Computed values

compound; space group; method; volume [Å³/atom]; lab value
CsSbO2; Pma2; r2SCAN+rVV10; 24.1; -
tetragonal polonium tetrachloride (PoCl4); I41/amd; r²SCAN; 26.1; -
cubic double perovskite BiLuBa2O6; -; r2SCAN+rVV10; 15.4; -
tetragonal Al2Hf3; P4/mbm; r²SCAN; 19.6; -
monoclinic PtBiCsO3; C2/m; r²SCAN; 24.5; -
tetragonal AlNaSiO4; I-4; r²SCAN; 13.2; AlNaSiO4 (P32): volume = 13.44 Å³/atom (300 K, diffraction)
trigonal Tc2ReTa3; P-3m1; r²SCAN; 16.0; -
trigonal RhLi3; P-3m1; r2SCAN+D4; 13.8; -
orthorhombic TcTh2N3; Immm; r²SCAN; 14.9; -
orthorhombic calcium bromide (CaBr2); Pnma; r²SCAN; 28.5; CaBr2 (Pnnm): volume = 32.74 Å³/atom (diffraction)
Ti2CN; Pmmn; r²SCAN; 9.8; -
cubic CsSnBr3; Pm-3m; r2SCAN+rVV10; 38.5; -
cubic Pd2MnTe; Fm-3m; r²SCAN; 17.4; -
cubic ZnCa; Pm-3m; r²SCAN; 24.4; -
MgAuAl; F-43m; GGA-PBE; 20.3; -
NaLi3TiSe4; P-43m; r2SCAN+rVV10; 25.5; -
tetragonal Cu2ScSi2; I4/mmm; r²SCAN; 14.5; -
rhombohedral SnY2Te; R-3m; r²SCAN; 30.3; -
orthorhombic Cd7NiLu; Cmcm; r²SCAN; 20.3; -
tetragonal Bi2Na4Te; I4/mmm; optB86b-vdW; 29.8; -
orthorhombic PdNa2As; Cmcm; r2SCAN+rVV10; 20.9; -
cubic CaNa2GeO4; P213; r²SCAN; 13.9; -
tetragonal Y2H3; P42/mcm; r²SCAN; 14.2; -
tetragonal bismuth oxysulfide (Bi2O2S); I4/mmm; r2SCAN+rVV10; 17.5; -
rhombohedral BiTlCs2I6; R-3; r2SCAN+rVV10; 48.2; -
orthorhombic CoZr2P; Pmmn; r²SCAN; 16.5; -
NbPtSn; F-43m; r²SCAN; 20.6; -
monoclinic SnCdLa2O6; P21/c; r²SCAN; 14.2; -
monoclinic arsenic monoxide (AsO); P21/c; r²SCAN; 17.3; -
cubic Pd2NaSb; Fm-3m; GGA-PBEsol; 17.0; -
rhombohedral magnesium phosphide (Mg3P2); R-3c; r2SCAN+rVV10; 20.6; Mg3P2 (Pn-3m): volume = 20.75 Å³/atom (diffraction)
orthorhombic IrNi2V; Pmmn; r²SCAN; 11.9; -